DFT results

Task: estimate the DFT-PBEsol result for SrZn2GaSn (space group Imm2) (remark: without LO-TO splitting).
Answer: highest zone-center phonon 226 cm⁻¹

Task: estimate the DFT (LDA) result for CdI2-type SiS$_2$.
Answer: calculated smallest direct gap 1.825 eV

Task: estimate the DFT-PBEsol result for hexagonal LaCuSb (space group P6$_3$/mmc, no. 194).
Answer: volume 23.8 Å³ per atom

Q: What does DFT-PBEsol give for cubic Ti$_5$Rh$_3$ (space group Im$\bar{3}$m, no. 229)?
A: The Poisson's ratio (Hill average) is 0.371, the longitudinal speed of sound in a polycrystal is 5.723 km/s, the transverse speed of sound in a polycrystal is 2.589 km/s and the elastic Debye temperature is 355.6 K.

Task: estimate the DFT-PBEsol result for orthorhombic ordered Sc$_{0.25}$Al$_{0.75}$N (space group Amm2, no. 38).
Answer: lowest optical phonon at the zone centre (negative if imaginary) 171.7 cm⁻¹, mean lattice thermal conductivity at 300 K 81.15 W/(m K) and mean lattice thermal conductivity at 300 K with a single isotope of each element 81.22 W/(m K)

Task: estimate the r2SCAN+rVV10 result for InSe (space group C2/m) (-1.5% biaxial strain in the (100) plane) (remark: doubtful: it relaxed to a cell whose proportions differ from the given one's by over 8%).
Answer: calculated smallest direct gap 1.597 eV
Measurements on unstrained InSe (hexagonal layered) find a smallest direct gap of 1.4 eV.

Task: estimate the DFT-r2SCAN result for rhombohedral Y$_2$Sc$_3$In$_2$N$_7$ (space group R3m, no. 160) (-3% biaxial strain in the (0001) plane) (remark: without LO-TO splitting).
Answer: highest zone-center phonon 660 cm⁻¹

Task: estimate the DFT-HSE06 result for orthorhombic CsAuPbTe$_2$ (space group Cmme, no. 67).
Answer: calculated smallest direct gap 1.211 eV

Q: What does DFT-r2SCAN give for cubic InB$_3$N$_4$ (space group P$\bar{4}$3m, no. 215) (at 6 GPa)?
A: The volume is 7.9 Å³ per atom.

Task: estimate the optB88-vdW result for tetragonal V$_2$In (space group I4/mmm, no. 139) (+1.5% uniaxial strain along [001]).
Answer: density of states within about 0.2 eV of the Fermi level 0.734 states/eV per atom, mean Fermi velocity 3.417 10⁵ m/s, energy relative to the unstrained cell 1.559 meV/atom and uniaxial stress, positive in tension 2.111 GPa

Q: What does DFT-r2SCAN give for orthorhombic MoO$_3$ (space group Pnna, no. 52)?
A: The calculated band gap is 2.18 eV.
When MoO3 (α, Pnma) is measured, the band gap is 3.1 eV.

Task: estimate the DFT (LDA) result for orthorhombic ordered Zn$_{0.5}$Hg$_{0.5}$Se$_{0.25}$Te$_{0.75}$ (space group Pmm2, no. 25).
Answer: volume 28.6 Å³ per atom

Task: estimate the WC result for trigonal In$_2$AlN$_3$ (space group P3m1, no. 156) (-1% uniaxial strain along [0001]).
Answer: calculated smallest direct gap 0.345 eV

Q: What does DFT-PBEsol give for orthorhombic SnO$_2$ (space group Pnma, no. 62)?
A: The calculated band gap is 1.09 eV.
In the lab, SnO2 (P42/mnm) shows a band gap of 3.3 eV (powder, diffuse-reflectance absorption edge).

Q: What does DFT-PBEsol give for Mn₃AgN (space group #115)?
A: The volume is 11.5 Å³ per atom.
Experiment gives Mn3AgN (Pm-3m) a volume of 12.99 Å³/atom (diffraction).

Task: estimate the DFT-PBEsol result for tetragonal CsRb$_2$ReO$_4$ (space group I$\bar{4}$, no. 82) (+1.6% biaxial strain in the (001) plane).
Answer: lowest optical phonon at the zone centre (negative if imaginary) 54.35 cm⁻¹, mean electronic relative permittivity 3.309, long-wavelength refractive index (mean over directions) 1.819 and birefringence (extraordinary less ordinary index) -0.047